Q: What does PBEsol give for ZnCuP2O7 in P1?
A: The theoretical density is 4.133 g cm⁻³, the mean NN distance is 1.604 angstrom, the a-axis lattice constant is 4.599 angstrom, the b-axis length is 5.158 angstrom, the c is 5.514 angstrom and the average distance from the Cu site to its 5 nearest neighbors is 2.058 angstrom.

Q: What does PBEsol give for AgSb3O6 in P2/m?
A: The theoretical density is 6.343 g cm⁻³, the mean NN distance is 2.081 angstrom, the b-axis length is 5.216 angstrom, the c is 6.938 angstrom, the β (conventional cell) is 90.56 ° and the mean radius of the first coordination shell around the antimony site is 2.296 angstrom.

Q: What does r2SCAN+D3(BJ) give for Cu2TeI6 in R-3?
A: The theoretical density is 5.317 g cm⁻³, the mean NN distance is 2.556 angstrom, the a-axis lattice constant is 7.280 angstrom, the c is 20.74 angstrom and the mean radius of the first coordination shell around the iodine site is 2.502 angstrom.

Q: What does r²SCAN give for Zn3Zr2TiN6 in P31m?
A: The theoretical density is 6.006 g cm⁻³, the mean NN distance is 2.012 angstrom, the a-axis lattice constant is 5.569 angstrom, the c is 5.254 angstrom, the mean interatomic distance between zirconium and its 6 nearest neighbouring atoms is 2.213 angstrom and the mean interatomic distance between titanium and its 6 nearest neighbouring atoms is 2.154 angstrom.

Task: estimate the HSE06 result for HfThBr8 in I-4m2.
Answer: theoretical density 5.737 g cm⁻³, mean NN distance 2.753 angstrom, a-axis lattice constant 8.701 angstrom, c 8.025 angstrom and mean radius of the first coordination shell around the bromine site 2.978 angstrom

Task: estimate the r²SCAN result for LaNiZnGe in R3m.
Answer: theoretical density 7.071 g cm⁻³, mean NN distance 2.598 angstrom, a-axis lattice constant 4.133 angstrom, c 15.99 angstrom and average distance from the Ge site to its 6 nearest neighbors 2.513 angstrom

Task: estimate the r²SCAN result for Cr2MoFe in Fm-3m (remark: not the ground state; doubtful).
Answer: theoretical density 8.254 g cm⁻³, mean NN distance 2.557 angstrom, a-axis lattice constant 5.904 angstrom and average distance from the Cr site to its 8 nearest neighbors 2.557 angstrom

Task: estimate the PBEsol result for LuRu2P2 in I4/mmm.
Answer: theoretical density 9.787 g cm⁻³, mean NN distance 2.456 angstrom, a-axis lattice constant 3.996 angstrom, c 9.332 angstrom and average distance from the Lu site to its 16 nearest neighbors 3.060 angstrom

Q: What does r²SCAN give for Hg3STeSe in P21?
A: The theoretical density is 7.713 g cm⁻³, the mean NN distance is 2.634 angstrom, the a-axis lattice constant is 7.603 angstrom, the b-axis length is 7.213 angstrom, the c is 7.604 angstrom and the β (conventional cell) is 119.8 °.

Q: What does PBEsol give for ordered Sn0.25Ge0.5Si0.25S2 in P-4?
A: The theoretical density is 3.156 g cm⁻³, the mean NN distance is 2.204 angstrom, the a-axis lattice constant is 5.602 angstrom, the c is 9.195 angstrom and the average distance from the S site to its 2 nearest neighbors is 2.255 angstrom.

Task: estimate the r²SCAN result for Mg2Pd3Ga in P-3m1.
Answer: theoretical density 8.002 g cm⁻³, mean NN distance 2.659 angstrom, a-axis lattice constant 4.419 angstrom, c 5.369 angstrom and average distance from the Ga site to its 8 nearest neighbors 2.689 angstrom

Task: estimate the r²SCAN result for Y6P3Te2S in C2/m.
Answer: theoretical density 5.111 g cm⁻³, mean NN distance 2.834 angstrom, a-axis lattice constant 7.083 angstrom, b-axis length 12.25 angstrom, c 7.238 angstrom and β (conventional cell) 109.0 °

Q: What does r²SCAN give for Y4Bi3Sb in Cmmm?
A: The theoretical density is 7.353 g cm⁻³, the mean NN distance is 3.136 angstrom, the a-axis lattice constant is 8.905 angstrom, the b-axis length is 12.59 angstrom, the c is 4.449 angstrom and the average distance from the Bi site to its 6 nearest neighbors is 3.155 angstrom.

Task: estimate the PBEsol result for BaZnGaSn2 in I-4m2.
Answer: theoretical density 6.497 g cm⁻³, mean NN distance 2.939 angstrom, a-axis lattice constant 4.937 angstrom, c 10.69 angstrom and average distance from the Zn site to its 4 nearest neighbors 2.764 angstrom

Task: estimate the r²SCAN result for ordered Hf0.5Zr1.5Hg in P4mm.
Answer: theoretical density 10.65 g cm⁻³, mean NN distance 3.054 angstrom, a-axis lattice constant 3.378 angstrom, c 11.66 angstrom and average distance from the Hg site to its 8 nearest neighbors 3.058 angstrom

Task: estimate the r²SCAN result for Al4SnO8 in C2/m.
Answer: theoretical density 4.293 g cm⁻³, mean NN distance 1.821 angstrom, a-axis lattice constant 11.66 angstrom, b-axis length 2.998 angstrom, c 9.366 angstrom and β (conventional cell) 123.1 °

Task: estimate the r²SCAN result for ordered Cd0.25Zn0.75S in Amm2.
Answer: theoretical density 4.120 g cm⁻³, mean NN distance 2.347 angstrom, a-axis lattice constant 3.904 angstrom, b-axis length 9.341 angstrom, c 9.656 angstrom and average distance from the S site to its 4 nearest neighbors 2.394 angstrom

Q: What does r²SCAN give for Ca3Al2Se6 in R3?
A: The theoretical density is 3.434 g cm⁻³, the mean NN distance is 2.502 angstrom, the a-axis lattice constant is 7.340 angstrom, the c is 20.14 angstrom and the mean radius of the first coordination shell around the selenium site is 2.507 angstrom.

Task: estimate the r²SCAN result for Sr2Pt2Cd in Immm.
Answer: theoretical density 9.043 g cm⁻³, mean NN distance 2.924 angstrom, a-axis lattice constant 4.540 angstrom, b-axis length 5.983 angstrom, c 9.165 angstrom and average distance from the Cd site to its 4 nearest neighbors 2.796 angstrom
Experiment gives it a = 4.56, b = 5.935, c = 9.187 Å (293 K, diffraction, on the paper's own axes).

Task: estimate the r²SCAN result for Ba2SrGa2O6 in C2/m.
Answer: theoretical density 5.181 g cm⁻³, mean NN distance 1.999 angstrom, a-axis lattice constant 10.42 angstrom, b-axis length 6.123 angstrom, c 6.757 angstrom and β (conventional cell) 117.3 °

Task: estimate the r²SCAN result for La2AuAl7 in P4mm.
Answer: theoretical density 5.242 g cm⁻³, mean NN distance 2.715 angstrom, a-axis lattice constant 4.370 angstrom, c 11.01 angstrom and average distance from the Au site to its 5 nearest neighbors 2.558 angstrom

Task: estimate the PBEsol result for Ba2AlVO6 in Fm-3m.
Answer: theoretical density 6.358 g cm⁻³, mean NN distance 2.085 angstrom, a-axis lattice constant 7.767 angstrom and average distance from the Ba site to its 12 nearest neighbors 2.746 angstrom

Q: What does HSE06 give for CsN3 in R-3m?
A: The theoretical density is 2.577 g cm⁻³, the mean NN distance is 1.688 angstrom, the a-axis lattice constant is 4.794 angstrom, the c is 16.99 angstrom and the average distance from the Cs site to its 6 nearest neighbors is 3.226 angstrom.
Experiment gives CsN3 (I4/mcm) a density of 3.5 g/cm³ (approximate).

Task: estimate the r²SCAN result for Mo2VRh in P4/mmm.
Answer: theoretical density 9.870 g cm⁻³, mean NN distance 2.634 angstrom, a-axis lattice constant 3.057 angstrom, c 6.225 angstrom and average distance from the Mo site to its 14 nearest neighbors 2.841 angstrom